{"formula": "ZrAu₂", "sg": "#139", "xc": "PET-OMat-S (machine-learned potential)", "volume [Å³/atom]": 19}
{"formula": "Be2Zn3Se2Te3", "sg": "R3m", "xc": "PBE", "volume [Å³/atom]": 24}
{"formula": "Mg₂ScAl₃O₈", "sg": "#166", "xc": "rigid-ion Morse (force field)", "volume [Å³/atom]": 10}
{"formula": "α-Mg", "case": "at 8 GPa", "xc": "PBE", "volume [Å³/atom]": 20, "experiment": "Mg (P63/mmc) at ambient pressure: volume = 23.24 Å³/atom (diffraction)"}
{"formula": "InAlPSb", "sg": "#160", "xc": "LDA", "volume [Å³/atom]": 26}
{"formula": "α-Ti₃C₂Si", "case": "-1.6% biaxial strain in the (0001) plane", "xc": "PBE", "volume [Å³/atom]": 12, "experiment": "unstrained Ti3C2Si (P63/mmc): volume = 11.89 Å³/atom (diffraction)"}
{"formula": "wurtzite SiGe", "sg": "P63mc", "case": "at 2 GPa", "xc": "PET-OMAD-S (machine-learned potential)", "volume [Å³/atom]": 21}
{"formula": "BaPd₂As₂", "sg": "#139", "case": "started as C2/m", "xc": "PBE", "volume [Å³/atom]": 22}
{"formula": "CaF2-type CoSi₂", "case": "at 10 GPa", "xc": "PET-OMat-S (machine-learned potential)", "volume [Å³/atom]": 12, "experiment": "CoSi2 (Fm-3m) at ambient pressure: volume = 12.87 Å³/atom (diffraction)"}
{"formula": "orthorhombic CaF₂", "xc": "PET-OMat-S (machine-learned potential)", "volume [Å³/atom]": 13, "experiment": "CaF2 (Fm-3m): volume = 13.59 Å³/atom (diffraction)"}
{"formula": "TaIrCoAl", "sg": "#99", "xc": "SevenNet-0 (machine-learned potential)", "volume [Å³/atom]": 14}
{"formula": "Nb₂O₅", "sg": "#65", "case": "-1.2% uniaxial strain along [100]", "xc": "SevenNet-l3i5 (machine-learned potential)", "volume [Å³/atom]": 14, "experiment": "unstrained Nb2O5 (C2/c): volume = 11.91 Å³/atom (diffraction)"}
{"formula": "2H-WSe₂", "case": "-2% biaxial strain in the (0001) plane", "xc": "r²SCAN+rVV10", "volume [Å³/atom]": 20, "experiment": "unstrained WSe2 (P63/mmc): volume = 20.26 Å³/atom (diffraction)"}
{"formula": "bcc In", "xc": "PBE", "volume [Å³/atom]": 28, "experiment": "In (I4/mmm): volume = 26.14 Å³/atom (diffraction)"}
{"formula": "ordered Ge₀.₅Si₀.₅O₂", "sg": "#65", "case": "at 3 GPa", "xc": "PBEsol", "volume [Å³/atom]": 8}
{"formula": "InGaAsSb", "sg": "Pmm2", "xc": "PBE", "volume [Å³/atom]": 30}
{"formula": "Sb₂Te₃", "sg": "#166", "case": "-0.5% biaxial strain in the (0001) plane", "xc": "PET-MAD-S 1.6+D3(BJ) (machine-learned potential)", "volume [Å³/atom]": 33, "experiment": "unstrained Sb2Te3 (R-3m): volume = 31.97 Å³/atom (302 K, diffraction)"}
{"formula": "α-Al", "case": "-3.6% biaxial strain in the (110) plane", "xc": "SevenNet-0 (machine-learned potential)", "volume [Å³/atom]": 16, "experiment": "unstrained Al (Fm-3m): volume = 16.41 Å³/atom (diffraction)"}
{"formula": "cubic perovskite LaAlO₃", "case": "-1% uniaxial strain along [001]", "xc": "PET-OMat-S (machine-learned potential)", "volume [Å³/atom]": 11, "experiment": "unstrained LaAlO3 (Pm-3m): volume = 11.08 Å³/atom (diffraction)"}
{"formula": "Sr₂RuSnO₆", "sg": "#123", "xc": "MACE-MPA-0 (machine-learned potential)", "volume [Å³/atom]": 13}
{"formula": "ordered Hf₀.₅Ti₀.₅S₂", "sg": "#7", "xc": "PBE", "volume [Å³/atom]": 19}
{"formula": "NaInO₂", "sg": "#166", "case": "+2% uniaxial strain along [11-20]", "xc": "PBEsol", "volume [Å³/atom]": 13}
{"formula": "ordered Ge₀.₁₂₅Si₀.₈₇₅", "sg": "#115", "case": "-3% biaxial strain in the (001) plane", "xc": "r2SCAN", "volume [Å³/atom]": 20}
{"formula": "ordered In₀.₇₅Ga₀.₂₅N", "sg": "#1", "case": "Cm order with 42% unlike pairs", "xc": "SevenNet-0 (machine-learned potential)", "volume [Å³/atom]": 15}
{"formula": "MgIn₂SnO₆", "sg": "#187", "xc": "MACE-MPA-0 (machine-learned potential)", "volume [Å³/atom]": 13}
{"formula": "stannite-type Cu₂ZnSnS₄", "case": "-1.6% uniaxial strain along [001]", "xc": "revPBE+D3(BJ)", "volume [Å³/atom]": 19, "experiment": "unstrained Cu2ZnSnS4 (I-4): volume = 20.02 Å³/atom (293 K, diffraction)"}
{"formula": "ω-Ti", "xc": "SCAN", "volume [Å³/atom]": 17, "experiment": "Ti (P63/mmc): volume = 17.66 Å³/atom (diffraction)"}
{"formula": "FeCoNi2", "sg": "F-43m", "xc": "SevenNet-l3i5 (machine-learned potential)", "volume [Å³/atom]": 11}
{"formula": "Ta₃Mo₃ZnGe", "sg": "#146", "case": "+0.8% uniaxial strain along [0001]", "xc": "PBE", "volume [Å³/atom]": 16}
{"formula": "HfSSe", "sg": "#156", "case": "+0.5% biaxial strain in the (0001) plane", "xc": "MACE-MPA-0+D3(BJ) (machine-learned potential)", "volume [Å³/atom]": 23}
{"formula": "ordered HfS₁.₅Se₀.₅", "sg": "#156", "xc": "rVV10", "volume [Å³/atom]": 23}
{"formula": "NbWMo₂Se₈", "sg": "#187", "case": "+1.5% uniaxial strain along [1-100]", "xc": "r²SCAN+rVV10", "volume [Å³/atom]": 21}